Computed values

W$_3$Sr$_2$O$_8$ (No. 12), -3.6% biaxial strain in (010), no Poisson relaxation / vdW-DF-cx / theoretical energy gap: 0.00 eV
MgScNO (Pbcm), at 3 GPa / DD-r2SCANH / theoretical energy gap: 3.32 eV
ordered Sr$_{0.5}$Ca$_{0.5}$PdAl$_2$Si (No. 5) / HSE03+SOC / theoretical energy gap: 0.00 eV
CrMnPt6 (P4/mmm), -1% biaxial strain in the (110) plane / r2SCAN-L / theoretical energy gap: 0.00 eV
Cd$_2$Pb$_3$S$_2$Te$_3$ (No. 8) / GW (G₀W₀@r2SCAN) / theoretical energy gap: 0.74 eV
AlNaSiO$_4$ (No. 82) / HSE06 / theoretical energy gap: 6.71 eV
Al6N3PAs2 (P3m1) / PBEsol / theoretical energy gap: 0.00 eV
PbLi$_2$PH (No. 63) / r²SCAN / theoretical energy gap: 0.00 eV
TaIrGe (P-43m) / HISS / theoretical energy gap: 0.00 eV [experimental value: TaIrGe (cubic half-Heusler (LiAlSi-type), F-43m): band gap = 1.64 eV (ceramic, 300 K, UV-vis diffuse reflectance)]
Ag$_5$SbO$_4$Se (No. 129), with the lattice vectors of Ag$_5$PO$_4$Se / r²SCAN / theoretical energy gap: 0.00 eV
Al3In2P2Sb3 (Cm), on the lattice of Al3In2As2Sb3 / r2SCAN+D3(BJ) / theoretical energy gap: 0.96 eV
ordered Al$_{0.25}$Ga$_{0.75}$P$_{0.25}$Sb$_{0.625}$As$_{0.125}$ (No. 8) / HSE06 / theoretical energy gap: 0.56 eV